First-principles data

Calculations on palladium (Fm-3m, No. 225) with DFT (r2SCAN) yield a mean atomic volume of 15.0 Å^3/atom. In experiments on it, the volume is 14.75 Å³/atom (diffraction).

With rev-vdW-DF2, we obtain for InBiS2 (P3m1) a mean atomic volume of 36.7 Å^3/atom.

Calculations on Cd2SiGeO6 (R3) with DFT (LDA) yield a mean atomic volume of 10.6 Å^3/atom.

Calculations on MgZnO<sub>2</sub> (Pmc2<sub>1</sub>, No. 26) (uniaxial [100] strain of +0.8%) with DFT-PBEsol yield a mean atomic volume of 11.9 Å^3/atom.